Task: estimate the GW (G0W0 from r²SCAN) result for C$_{10}$H$_{10}$Br$_{6}$IN$_{2}$P (space group #12) (1 GPa).
Answer: calculated band gap 2.7 eV

Task: estimate the PET-MAD-S 1.6 (machine-learned potential) result for Al$_{6}$N$_{3}$As$_{2}$P (space group #8).
Answer: volume 15 Å³ per atom

Task: estimate the MACE-MPA-0 (machine-learned potential) result for Ti2Fe2Ir2AlGa (space group P-4m2).
Answer: shear modulus (Hill average) 93.71 GPa, Young's modulus (Hill average) 243.2 GPa, elastic constant C11 339.6 GPa, elastic constant C12 108.0 GPa, elastic constant C13 154.7 GPa and elastic constant C33 287.3 GPa

Task: estimate the HSEsol result for ordered Ba$_{2}$Sn$_{0.75}$Ge$_{0.25}$P$_{2}$ (space group #1).
Answer: calculated smallest direct gap 0.894 eV

Task: estimate the r2SCAN meta-GGA result for intermetallic Ti$_{4}$Mo$_{3}$ (space group #166).
Answer: density 7.078 g/cm³, mean distance to the nearest neighbour 2.712 Å, lattice constant a 4.445 Å, lattice constant c 19.72 Å and mean distance from the Ti site to its 8 nearest neighbours 2.758 Å

Task: estimate the PET-OMAD-S+D3(BJ) (machine-learned potential) result for NaHf$_{2}$N$_{3}$ (sodium hafnium nitride) (space group #164).
Answer: volume 12 Å³ per atom

Task: estimate the HSE06 hybrid DFT result for intermetallic SrIrNi (space group #74) (under uniaxial strain of -0.8% in the [100] direction).
Answer: density of states within about 0.2 eV of the Fermi level 0.443 states/eV per atom, energy relative to the unstrained cell 0.581 meV/atom and uniaxial stress, positive in tension -1.294 GPa

Task: estimate the HSE06 hybrid DFT result for Ge2Bi2Te5 (space group Cm) (+1.6% biaxial strain in the (100) plane).
Answer: volume 34 Å³ per atom

Task: estimate the DFT (PBEsol) result for intermetallic TaCoRuAl$_{5}$ (space group #25).
Answer: elastic Debye temperature 364.6 K

Q: What does HSE06 hybrid DFT give for Li$_{2}$MgSiS$_{4}$ (space group #82) ((001) in-plane biaxial strain of -2%)?
A: The volume is 20 Å³ per atom.

Task: estimate the HSE06 hybrid DFT result for NiV$_{2}$Se$_{6}$ (nickel vanadium selenide) (space group #12).
Answer: density of states within about 0.2 eV of the Fermi level 0.171 states/eV per atom

Task: estimate the DFT (PBEsol) result for AuAsF$_{4}$ (space group #31) (lattice fixed to that of AgAsF$_{4}$).
Answer: mean distance to the nearest neighbour 2.009 Å and mean distance from the Au site to its 9 nearest neighbours 2.646 Å

Q: What does HSE06+D3 give for alpha-carbon monoxide (under uniaxial strain of -1.2% in the [001] direction)?
A: The median energy of the optical transitions is 12.59 eV.

Task: estimate the HSE06 hybrid DFT result for RbCuC$_{2}$ (rubidium copper carbide) (space group #131).
Answer: lattice constant a 4.943 Å, lattice constant c 8.509 Å, density 2.764 g/cm³ and mean distance to the nearest neighbour 1.913 Å
In the lab, RbCuC2 (P42/mmc) shows a = 4.926, c = 8.285 Å (diffraction).

Task: estimate the DFT-LDA result for Ta4Pd3Au (space group Pm).
Answer: density of states within about 0.2 eV of the Fermi level 0.710 states/eV per atom

Task: estimate the AM05 result for A15 V$_{3}$Au (space group #223) (+1.5% (111) biaxial strain, out-of-plane dimension fixed).
Answer: density of states within about 0.2 eV of the Fermi level 1.842 states/eV per atom